Computed values

With HSE06, we obtain for orthorhombic Mg<sub>4</sub>SSe<sub>3</sub> (Pmm2, #25) a cell length a of 4.158 Å, a lattice constant b of 8.326 Å, a unit-cell parameter c of 5.871 Å, a calculated density of 2.992 g cm⁻³ and an average nearest-neighbor distance of 2.518 Å.
Calculations on Lu2Cu2SrPbTe6 (Amm2) with PBEsol (remark: doubtful: two programs disagree under PBEsol) yield an electron band mass of 0.45 m_e.
Calculations on orthorhombic Zn<sub>2</sub>InSb<sub>2</sub> (Fmm2, #42) with HSE06 (remark: doubtful: it includes the strain energy of another functional's geometry) yield a total-energy difference E − E_P-3m1 of 50.61 meV atom⁻¹.
Calculations on tetragonal LaMn<sub>2</sub>Sn<sub>2</sub> (I4/mmm, #139) with PBEsol+SOC yield an electronic density of states near the Fermi level (within about 0.2 eV) of 0.837 states/eV per atom, a largest atomic spin magnetic moment of 3.273 μ_B and a largest single-atom μ<sub>orb</sub> (magnitude) of 0.025 μ_B.
With PET-OMat-S (machine-learned potential), we obtain for tetragonal Ba<sub>6</sub>SiGeO<sub>2</sub> (I-42m, #121) an atomic volume of 31.8 Å³/atom.
With WC, we obtain for trigonal In<sub>2</sub>Al<sub>4</sub>As<sub>5</sub>P (P3m1, #156) (remark: doubtful: it includes the strain energy of another functional's geometry) a formation enthalpy of -0.35 eV/atom.
Calculations on hexagonal KBaMo<sub>6</sub>Se<sub>6</sub> (P-6, #174) (at the lattice parameters of KBaMo<sub>6</sub>Te<sub>6</sub>) with r2SCAN yield an average nearest-neighbor distance of 2.774 Å and a Se-site bond length averaged over the 4 nearest neighbours of 2.723 Å.
With r2SCANh, we obtain for CsInCl3 (R-3) a calculated minimum direct band gap of 2.743 eV. As measured, CsInCl3 (charge-ordered distorted double perovskite, I4/m) has an optical gap of 2.9 eV (300 K, optical absorbance in diamond anvil cell).
With HSE06, we obtain for tetragonal MgC<sub>2</sub> (magnesium dicarbide) (P4<sub>2</sub>/mnm, #136) (+0.75% biaxial strain parallel to (110)) a cell length a of 3.936 Å, a unit-cell parameter c of 4.979 Å, a calculated density of 2.080 g cm⁻³, an average nearest-neighbor distance of 1.550 Å, a shortest C–neighbor distance in the first coordination shell of 1.244 Å and a longest C–neighbour distance in the first coordination sphere of 1.246 Å. In experiments on unstrained MgC2 (tetragonal, P42/mnm), a = 3.92, c = 5.02 Å and the density is 2.1 g/cm³.
Calculations on Cs4CdSc2Cl12 (R-3m) (+3.38% shear strain between [11-20] and [1-100]) with AM05 yield a calculated electronic band gap of 3.48 eV.
Calculations on trigonal Lu<sub>2</sub>O<sub>2</sub>S (lutetium oxysulphide) (P-3m1, #164) with HSEsol yield a calculated electronic band gap of 4.13 eV. Experiment gives it an optical gap of 4.48 eV (at an unstated temperature, by diffuse reflectance, on a powder).
Calculations on monoclinic VBr<sub>3</sub> (vanadium tribromide) (C2/m, #12) (spins antiparallel between neighbouring (001) planes) with HSE06+D3(BJ) yield an atomic volume of 26.2 Å³/atom.
Calculations on monoclinic C<sub>10</sub>H<sub>8</sub>I<sub>2</sub>N<sub>2</sub>Pt (C2/c, #15) (0.5 GPa) with DD-r2SCANH yield a calculated minimum direct band gap of 3.468 eV.
With GW (G0W0@r2SCAN), we obtain for triclinic C<sub>6</sub>H<sub>2</sub>B<sub>2</sub>Cl<sub>2</sub>S<sub>4</sub> (P-1, #2) (2 GPa) a calculated electronic band gap of 4.52 eV.
With PBEsol, we obtain for Ru3CuAl4 (Cmmm) a formation enthalpy of -0.63 eV/atom.
Calculations on monoclinic C<sub>7</sub>H<sub>4</sub>I<sub>2</sub>Se (P2<sub>1</sub>/m, #11) with HSE06+D3(BJ) yield an atomic volume of 15.4 Å³/atom.
With rSCAN, we obtain for tetragonal RbSbV<sub>2</sub>O<sub>6</sub> (I-42m, #121) an electronic density of states near the Fermi level (within about 0.2 eV) of 0.356 states/eV per atom, an electron spin polarization in an energy window around E<sub>F</sub> of 100 % and a largest atomic spin magnetic moment of 1.098 μ_B.
Calculations on monoclinic Mg<sub>2</sub>ZrCrN<sub>4</sub> (P2/m, #10) with PBEsol+SOC yield an electronic density of states near the Fermi level (within about 0.2 eV) of 0.324 states/eV per atom, a largest atomic spin magnetic moment of 2.094 μ_B and a largest single-atom μ<sub>orb</sub> (magnitude) of 0.030 μ_B.
With WC, we obtain for AgAlGe2La (I-4m2, #119) an electronic density of states near the Fermi level (within about 0.2 eV) of 0.367 states/eV per atom.
Calculations on trigonal In<sub>3</sub>AlNAs<sub>3</sub> (P3m1, #156) (-1.2% biaxial strain parallel to (0001)) with r2SCANh yield a calculated electronic band gap of 0.23 eV.
Calculations on R-niobia (+2.4% strain applied along the [001] axis) with vdW-DF3-opt1 yield an E(ε) − E(0) of 4.613 meV atom⁻¹ and a uniaxial tensile stress (negative in compression) of 4.228 GPa.
With HSE06, we obtain for ilmenite-type LN (+2.25% strain applied along the [1-100] axis) a unit-cell parameter c of 14.27 Å, a calculated density of 4.372 g cm⁻³, an average nearest-neighbor distance of 1.922 Å, a shortest Nb–neighbor distance in the first coordination shell of 1.868 Å, a longest Nb–neighbour distance in the first coordination sphere of 2.136 Å and an average lateral strain of -0.609 %. Measurements on unstrained LiNbO3 (R-3) find a = 5.212, c = 14.356 Å (powder, Powder X-ray Rietveld refinement). Measurements on unstrained LiNbO3 (R3c) find a density of 4.64 g/cm³ (298 K).
Calculations on orthorhombic Ti<sub>2</sub>NbCo<sub>8</sub>Al (Fmmm, #69) (-1% biaxial strain parallel to (001)) with r2SCAN+rVV10 yield an electronic density of states near the Fermi level (within about 0.4 eV) of 0.858 states/eV per atom.
Calculations on orthorhombic Fe<sub>2</sub>AlGe (Fmm2, #42) (spins antiparallel between neighbouring (010) planes) with BEEF-vdW (remark: doubtful) yield a magnetic moment of 0.00 Bohr magnetons per atom.
Calculations on monoclinic Ca<sub>2</sub>LaYCu<sub>2</sub>Se<sub>6</sub> (Pm, #6) with HSE06 yield a formation enthalpy of -1.73 eV/atom.
With N12, we obtain for orthorhombic TaNbB<sub>4</sub> (Cmmm, #65) an electronic density of states near the Fermi level (within about 0.4 eV) of 0.327 states/eV per atom.
With HSE06, we obtain for BeSiAs2 (Amm2) an electron band mass of 0.26 m_e.
With PBEsol, we obtain for monoclinic PtNi<sub>3</sub>Ge<sub>4</sub> (Pm, #6) an electronic density of states near the Fermi level (within about 0.2 eV) of 0.317 states/eV per atom.
Calculations on tetragonal CoPtNi<sub>2</sub>Cu<sub>4</sub> (I4mm, #107) with HISS (remark: doubtful) yield an atomic volume of 12.6 Å³/atom.
Calculations on hexagonal MnTiZr<sub>6</sub> (P-6m2, #187) with MACE-MPA-0 (machine-learned potential) yield a formation enthalpy of 0.08 eV/atom.
Calculations on LiScNiSi (F-43m) with RPA@r2SCAN yield a formation enthalpy of -0.62 eV/atom.
With PBEsol, we obtain for TaNbMn (Imma) a magnetic moment of 0.21 Bohr magnetons per atom.